Cd1 Sc1 Zr4 in Cmmm, orthorhombic; hybrid DFT (HSE06) (remark: doubtful: it relaxed to a cell whose proportions differ from the given one's by over 8%); DOS within ~0.2 eV of E$_F$ 0.549 states/eV per atom
C4 Hf1 Nb3 Ta4 in P1, triclinic; SevenNet-l3i5 (machine-learned potential); V/N 14.4 Å^3/atom
ordered Cs$_{0.5}$Rb$_{0.5}$MgSb in P4mm, tetragonal; DFT (PBEsol) (remark: doubtful); one-third of the trace of the high-frequency dielectric tensor 7.944; mean long-wavelength refractive index 2.818
Cd1 In1 Sb1 Te1 in R3m, rhombohedral; PET-OMat-S (machine-learned potential); V/N 36.6 Å^3/atom
Ga1 In5 P4 Sb2 in C222, orthorhombic; SG4; E$_f$ -0.08 eV/atom
ditin trisulfide (Sn$_2$S$_3$) in C2/m, monoclinic; BEEF-vdW; DOS within ~0.2 eV of E$_F$ 0.299 states/eV per atom
Mo1 S2 Se2 V1 in P3m1, trigonal, external pressure of 2 GPa; r2SCAN+D3(BJ); DOS within ~0.2 eV of E$_F$ 0.151 states/eV per atom; spin polarisation near the Fermi level -63.85 %; largest single-site spin moment (m$_{max}$) 0.955 μB
Ca2IrAgN in P4/mmm; DFT (r2SCAN); unit-cell edge length a 5.054 Å; lattice parameter c 3.766 Å; ρ 6.806 g/cm³; mean nearest-neighbour distance 2.394 Å; average nearest-neighbor distance around Ir (CN = 2) 1.883 Å
Ta2MoLi in P4/mmm; PET-MAD-S 1.6 (machine-learned potential); incompressibility 144 GPa
Al1 Ca2 F8 in C2/m, monoclinic; MVS; DOS within ~0.4 eV of E$_F$ 1.071 states/eV per atom
kesterite-type Cu$_2$ZnGeTe$_4$, biaxially strained by +0.5% in the (110) plane; DFT (r2SCAN); lowest q = 0 optical phonon frequency ν$_{opt}$ (minus sign if imaginary) 56.94 cm⁻¹
ordered CuGa$_{0.5}$Al$_{0.5}$O$_2$ in P$\bar{6}$m2, hexagonal; PET-OMAD-S+D3(BJ) (machine-learned potential); Hill shear modulus 63.60 GPa; modulus of elasticity (Hill average) 170.6 GPa; single-crystal elastic constant C11 269.6 GPa; single-crystal elastic constant C12 90.52 GPa; single-crystal elastic constant C13 104.6 GPa; single-crystal elastic constant C33 555.5 GPa
Ga3 Ni1 Ru2 in P4/mmm, tetragonal; vdW-DF; DOS within ~0.4 eV of E$_F$ 0.585 states/eV per atom
zinc-blende magnesium monosulfide; DD-r2SCANH; computed bandgap energy 5.69 eV
Cu2GaBS4 in I-4; LC-ωPBE; V/N 15.9 Å^3/atom
Ga2 Mn1 Ni3 in P$\bar{3}$m1, trigonal; HSE12 (remark: doubtful; without LO-TO splitting); maximum zone-center phonon frequency (no LO-TO splitting) 265 cm⁻¹
C1 La1 Si2 Ti2 in P4/mmm, tetragonal; DFT-LDA (remark: without LO-TO splitting); maximum zone-center phonon frequency (no LO-TO splitting) 621 cm⁻¹
Au2 Ba1 Ga2 in I4/mmm, tetragonal; DFT (r2SCAN); V/N 23.2 Å^3/atom
Hf1 N3 Ti1 Zr1 in P$\bar{3}$m1, trigonal; MS-PBEl; computed bandgap energy 0.00 eV
Mo3 N4 Zr3 in R32, rhombohedral; hybrid DFT (HSE06); E$_f$ -0.88 eV/atom
ordered Mg$_{0.25}$Zn$_{0.75}$Te in Amm2, orthorhombic; PET-OMat-S (machine-learned potential); E$_f$ -0.56 eV/atom
Au1 Cu1 Pd2 V6 in Amm2, orthorhombic, -1% axial strain in the [001] direction; hybrid DFT (HSE06); computed bandgap energy 0.00 eV
hexagonal Ga2S3 in P61, -1% biaxial strain in the (11-20) plane; DFT (PBEsol); V/N 21.0 Å^3/atom; vs experiment: unstrained Ga2S3 (Cc): volume = 21.34 Å³/atom (294 K, diffraction)
Al4 As4 Cd1 Se1 in R3m, rhombohedral; DFT (r2SCAN); E$_f$ -0.65 eV/atom